DFT results

- Ga₂Mo₂C (space group P6₃/mmc, No. 194): r2SCAN, from the optical spectrum free-carrier plasma energy 3.55 eV
- NaBa2O (space group Cmme): r2SCAN+rVV10, from the optical spectrum free-carrier plasma energy 2.41 eV
- tantalum(IV) sulfide (space group C2/m, No. 12): r2SCAN, from the optical spectrum free-carrier plasma energy 2.68 eV [lab value: TaS2 (P63/mmc): plasma energy 2.98 eV (single crystal, in the basal plane, in-plane reflectivity)]
- Ni₂BaSb₂ (space group I4/mmm, No. 139): r2SCAN+rVV10, from the optical spectrum free-carrier plasma energy 4.19 eV
- Ba₃N (space group P6₃/mcm, No. 193), wavelength: 633, thickness: 10: r2SCAN, from the optical spectrum free-carrier plasma energy 2.61 eV
- MoI2F6 (space group Fmmm): r2SCAN, from the optical spectrum free-carrier plasma energy 4.13 eV
- CdZr₂Te (space group Fm3̄m, No. 225), wavelength: 633, thickness: 10: PBEsol, from the optical spectrum free-carrier plasma energy 4.20 eV
- Al₂BaSi₂ (space group Cmcm, No. 63): r2SCAN, from the optical spectrum free-carrier plasma energy 2.24 eV
- CaIn3 (space group Pm-3m): r2SCAN, from the optical spectrum free-carrier plasma energy 7.35 eV
- MgIr6 (space group R-3): r2SCAN, from the optical spectrum free-carrier plasma energy 3.93 eV
- RuReW₅Ta₃ (space group P4mm, No. 99), wavelength: 633, thickness: 10: PBE, from the optical spectrum free-carrier plasma energy 3.92 eV
- Ga₂AuMg₆ (space group P6̄2c, No. 190): r2SCAN, from the optical spectrum free-carrier plasma energy 4.46 eV
- Al₂LuB₆ (space group P6/mmm, No. 191): r2SCAN, from the optical spectrum free-carrier plasma energy 5.77 eV
- PtPdLi₂ (space group P6̄m2, No. 187), wavelength: 633, thickness: 10: PBE, from the optical spectrum free-carrier plasma energy 6.35 eV
- TaTe₃ (space group P2₁/m, No. 11), wavelength: 633, thickness: 10: r2SCAN, from the optical spectrum free-carrier plasma energy 3.55 eV
- ThCa₂S₃ (space group P3̄m1, No. 164): r2SCAN, from the optical spectrum free-carrier plasma energy 1.94 eV